Nb₂Mn₄Si₅ (Ibam) by r²SCAN => atomic volume 13.2 Å³/atom
TlTe₂ (R3̄m) by r²SCAN => atomic volume 36.2 Å³/atom
Cu7MgO8 (P-1) by r2SCAN+U+rVV10 => atomic volume 9.8 Å³/atom
KFeO2 (Pnnm) by r2SCAN+U => atomic volume 21.9 Å³/atom; vs lab value: KFeO2 (Pbca): volume = 15.55 Å³/atom (diffraction)